* rhombohedral LaAlO3 (space group R-3c), -1.6% uniaxial strain along [0001]: DFT (PBEsol) softest optical mode frequency at q = 0 (negative if unstable) 66.36 cm^-1, directionally averaged lattice thermal conductivity κ$_L$ at 300 K 10.33 W/mK, phonon thermal conductivity κ$_{ph}$ in the plane normal to c at 300 K 9.552 W/mK, κ$_L$ along the c axis at 300 K 11.90 W/mK, directionally averaged lattice thermal conductivity at 300 K without isotope scattering 10.34 W/mK; vs measured: unstrained LaAlO3 (R-3c): thermal conductivity 9 W/(m K) (295 K), thermal conductivity 11.5 W/(m K) (295 K, dc heated bar)
* NiAs-type MgSe (space group No. 194), (0001) biaxial strain, ε = -0.75%: r2SCAN meta-GGA softest optical mode frequency at q = 0 (negative if unstable) 127.6 cm^-1, directionally averaged lattice thermal conductivity κ$_L$ at 300 K 5.523 W/mK, phonon thermal conductivity κ$_{ph}$ in the plane normal to c at 300 K 4.869 W/mK, κ$_L$ along the c axis at 300 K 6.833 W/mK, directionally averaged lattice thermal conductivity at 300 K without isotope scattering 5.730 W/mK